Simulation summary

In experiments on Sr(OH)2 (Pnma), the formation enthalpy is -959.4 kJ/mol (298 K).
Task: estimate the MS2 result for strontium hydroxide (No. 62).
Answer: heat of formation -1.84 eV per atom

As measured, EuTe (Fm-3m) has a volume of 35.68 Å³/atom (diffraction).
Q: What does rev-vdW-DF2 give for rocksalt europium(II) telluride (No. 225)?
A: The volume is 33.8 Å3/atom.

When Ga2O3 (C2/m) is measured, the formation enthalpy is -2.2576 eV/atom (β, monoclinic).
Task: estimate the MACE-MPA-0 (a learned potential that was trained on PBE), at its own relaxed structure and not DFT's result for β-gallium(III) oxide.
Answer: heat of formation -1.80 eV per atom

As measured, Ti2GaN (P63/mmc) has a = 3 Å (hexagonal).
Q: What does rVV10 give for Ti2GaN (P63/mmc)?
A: The lattice parameter a is 3.028 angstrom and the c is 13.376 angstrom.

Task: estimate the RPBE result for FePb<sub>4</sub>Sb<sub>6</sub>S<sub>14</sub> (No. 14) (remark: it relaxed far from the starting structure).
Answer: theoretical minimum vertical gap between the valence and conduction bands 0.47 eV

Q: What does DFT-PBE give for nickel orthoborate (No. 58)?
A: The heat of formation is -1.41 eV per atom.

Measurements on Zn2GeO4 (R-3) find a volume of 13.41 Å³/atom (diffraction).
Task: estimate the DFT-HSE06 result for Zn2GeO4 (R-3).
Answer: volume 13.4 Å3/atom

Task: estimate the PBE0 result for Rb2CuCl4 (Cmce).
Answer: incompressibility 14 GPa